First-principles data

B1 HfN, +0.75% biaxial strain in the (001) plane | DFT (PBE) (remark: without LO-TO splitting) | highest Γ-point phonon frequency 487 cm⁻¹
Se$_{5}$Ta$_{2}$ (Cmmm) | MACE-MPA-0 (machine-learned potential) (remark: without LO-TO splitting) | highest Γ-point phonon frequency 209 cm⁻¹
hcp Mg (P6$_{3}$/mmc), -2.4% biaxial strain in the (11-20) plane, other dimensions held | DFT (PBEsol) (remark: without LO-TO splitting) | highest Γ-point phonon frequency 280 cm⁻¹ [lab value: unstrained Mg (hcp, P63/mmc): highest zone-centre phonon 7.23 THz (290 K, Γ3+ mode, from force-constant fit to measured phonon data)]
Li2PdI6 (I4/mmm) | MACE-MPA-0 (machine-learned potential) (remark: doubtful: it relaxed to a cell whose proportions differ from the given one's by over 8%; without LO-TO splitting) | highest Γ-point phonon frequency 190 cm⁻¹
GaInSb$_{2}$ (P3m1) | BLYP+D3 (remark: without LO-TO splitting) | highest Γ-point phonon frequency 196 cm⁻¹
AsBrMg$_{2}$ (R3m), at 4 GPa | DFT (PBE) (remark: without LO-TO splitting) | highest Γ-point phonon frequency 355 cm⁻¹
S$_{2}$V, sheet, +1.5% uniaxial strain in its plane, at right angles to a shortest lattice vector | revPBE (remark: without LO-TO splitting) | highest Γ-point phonon frequency 410 cm⁻¹
Nb$_{2}$O$_{8}$TaV (Cmm2) | PET-OMat-S (machine-learned potential) (remark: not the ground state; without LO-TO splitting) | highest Γ-point phonon frequency 712 cm⁻¹
Be$_{2}$Cd$_{5}$S$_{7}$ (R3m) | PET-OMat-S (machine-learned potential) (remark: without LO-TO splitting) | highest Γ-point phonon frequency 613 cm⁻¹
AuCsSe (Cmcm), +1.5% biaxial strain in the (001) plane | r2SCAN meta-GGA (remark: without LO-TO splitting) | highest Γ-point phonon frequency 229 cm⁻¹
Cu$_{2}$O (Pn$\bar{3}$m), +2.4% biaxial strain in the (001) plane, other dimensions held | CHGNet 0.3.0 (machine-learned potential) (remark: without LO-TO splitting) | highest Γ-point phonon frequency 445 cm⁻¹ [lab value: unstrained Cu2O (cuprite, Pn-3m): highest zone-centre phonon 605 cm⁻¹ (single crystal, infrared reflectance with Kramers-Kronig transformation)]
hcp Cu (P6$_{3}$/mmc) | DFT (PBEsol) (remark: without LO-TO splitting) | highest Γ-point phonon frequency 261 cm⁻¹
NbS$_{4}$W (P$\bar{6}$m2) | GFN1-xTB (tight binding) (remark: without LO-TO splitting) | highest Γ-point phonon frequency 434 cm⁻¹
AgCuIn (Imma) | MACE-MPA-0 (machine-learned potential) (remark: without LO-TO splitting) | highest Γ-point phonon frequency 229 cm⁻¹
ClNZr, sheet | DFT (PBEsol) (remark: without LO-TO splitting) | highest Γ-point phonon frequency 648 cm⁻¹
N$_{8}$Si$_{3}$Zr$_{3}$ (R3) | PET-OMAD-S (machine-learned potential) (remark: without LO-TO splitting) | highest Γ-point phonon frequency 878 cm⁻¹